Simulation summary

| Crystal | Space group | Case | measured | Theory | Volume [Å³ per atom] |
|---|---|---|---|---|---|
| Y4S5Te | C2/m, #12 | - | - | PET-OMAD-S (machine-learned potential) | 26 |
| Ca2La2Ru | P4/mmm, #123 | - | - | GGA-PBEsol | 34 |
| Ba2Cu3S5 | Cmmm, #65 | - | - | HSE | 24 |
| CsK2OI | P4/mmm, #123 | - | - | MACE-MPA-0 (machine-learned potential) | 35 |
| Ba2SeH2 | P-3m1, #164 | - | - | PBE0-1/3 | 27 |
| Ge | Pbam | - | Ge (Fd-3m): volume = 22.64 Å³/atom (298 K, diffraction) | r²SCAN+rVV10 | 23 |
| Ta2Co | I4/mcm, #140 | biaxial ε_∥ = -1%, (110) plane | unstrained Ta2Co (I4/mcm): volume = 15.49 Å³/atom (diffraction) | PET-OMAD-S (machine-learned potential) | 15 |
| Ta2NbN3 | Cm, #8 | - | - | GGA-PBEsol | 11 |
| Sn4PbGeSi2 | Cm, #8 | - | - | HSE | 30 |
| AgBO2 | I-42d | - | - | GGA-PBEsol | 9 |
| Al6PAs2Sb3 | P3m1, #156 | biaxial ε_∥ = -1.5%, (0001) plane | - | PET-OMat-S (machine-learned potential) | 26 |
| Cs2K2ZnBi2 | R-3m, #166 | - | - | GGA-PBEsol | 48 |
| Hf2RuCu | Fm-3m | - | - | r²SCAN | 17 |
| Ca2ThTe3S | Amm2, #38 | - | - | SevenNet-0 (machine-learned potential) | 35 |
| SrMgPO4F | C2/c, #15 | - | - | SevenNet-0+D3(BJ) (machine-learned potential) | 12 |
| Ba3Ca3Bi2SbH3 | R32, #155 | - | - | LDA | 27 |